CdZnSe2 [P3m1], +0.5% isotropic strain within the (0001) plane by B3PW91 → calculated direct gap E_g,dir 1.917 eV; vs expt.: unstrained CdZnSe2 (alloy, F-43m): band gap 2.1 eV (experimental value quoted from Adachi's 2009 compilation)
PtPdS4 [P2_1/c] by rev-vdW-DF2 → calculated direct gap E_g,dir 0.948 eV
ScMo2Cr [P2/m] by DFT-PBEsol → volume per atom 15.2 A^3/atom
NiCu [P-6m2] by DFT-PBEsol → formation energy per atom 0.03 eV atom⁻¹